| crystal | symmetry | system | functional | remark | net magnetization [μ_B/atom] | lab value |
|---|---|---|---|---|---|---|
| Gd3Pb7 | Cmmm, #65 | - | r2SCAN meta-GGA | - | 2.15 | - |
| BaCrS2 | P4/nmm, #129 | -1.5% equibiaxial strain in (001) | r2SCAN meta-GGA | - | 1.00 | - |
| Mn2SeTe | Pmmn, #59 | +3% (001) biaxial strain, out-of-plane dimension fixed | r2SCAN meta-GGA | not the ground state | 2.50 | - |
| Co5Ag3 | Pmm2 | - | r2SCAN meta-GGA | - | 1.19 | - |
| C15 NpIr2 | - | - | DFT-LDA | - | 1.05 | - |
| L10 FePt | P4/mmm | at 8 GPa | WC | - | 1.58 | FePt (P4/mmm) at ambient pressure: net moment 1.7 μB/atom |
| Cr2O3 | Immm, #71 | two-up, one-down spin sequence | HISS | - | 0.40 | - |
| Ag2CoI4 | P-42m | spins parallel | TM | - | 0.43 | - |